First-principles data

| compound | space group | experiment | theory | atomic volume [Å³/atom] |
|---|---|---|---|---|
| Sc2ZrAlN | P4/mmm, No. 123 | - | LDA | 16.4 |
| C15 LaPt2 | Fd-3m, No. 227 | volume 19.43 Å³/atom (diffraction) | r2SCAN+rVV10 | 19.7 |
| VSiO2 | R-3m, No. 166 | - | SevenNet-l3i5 (machine-learned potential) | 9.8 |
| RhAgCu2 | Pmm2, No. 25 | - | PET-OMAD-S (machine-learned potential) | 13.4 |